Calculated properties

HSE06 predicts that Rb4H2ClBr (P2/m) (under 6 GPa) has a calculated Eg^dir of 4.813 eV. Experiment gives unstrained Bi4O7 (P-1) a band gap of 1.82 eV (powder, UV-vis diffuse reflectance). DD-r2SCANH predicts that Bi4O7 (P-1) (+3% (100) biaxial strain) has a calculated Eg^dir of 2.866 eV. PBE0 gives RbTlInNbTe4 (I222) a calculated Eg^dir of 2.343 eV. r2SCAN predicts that Mg2Zn2S3Se (P3m1) has a calculated Eg^dir of 2.735 eV. As measured, BaZr0.5Sn0.5O3 (alloy, Pm-3m) has a band gap of 4.2 eV (UV-vis diffuse reflectance at room temperature). HSE06 predicts that Ba2ZrSnO6 (Fm-3m) has a calculated Eg^dir of 5.880 eV. HISS gives P2OS2 (Cmc21) a calculated Eg^dir of 2.589 eV. DD-RSH-CAM gives GaAlN2 (Pmn21) (-4.5% (001) biaxial strain) a calculated Eg^dir of 5.069 eV. RS-DDH gives ZrPbO4 (Cmmm) (on the lattice of ZrSnO4) a calculated Eg^dir of 3.260 eV.